Computed values

We ran PBE on Hf3Zr2C2N3 [Cm] and found that its volume is 12.2 Å³/atom.

When NaLaI4 [Pmc21] is calculated with PET-MAD-S 1.6 (machine-learned potential), the volume is 40.2 Å³/atom.

When CsCl-type rhodium aluminide (at 6 GPa) is calculated with r²SCAN, the volume is 12.9 Å³/atom.

We ran PBEsol on Ba2LaNbO6 [C2/m] and found that its volume is 15.9 Å³/atom. In the lab, Ba2LaNbO6 (C2/m) shows a volume of 15.61 Å³/atom (300 K, diffraction).

When tetragonal lanthanum carbide [I4/mmm] is calculated with r²SCAN, the volume is 17.1 Å³/atom. Experiment gives it a volume of 16.95 Å³/atom (diffraction).

When Sn5S3Se7 [Cm] is calculated with PBE+D3(BJ), the volume is 24.7 Å³/atom.

We ran r²SCAN+rVV10 on BaBiO2Cl [Cmcm] and found that its volume is 21.5 Å³/atom.

When PbSnSe2 [R-3m] is calculated with LDA, the volume is 26.3 Å³/atom.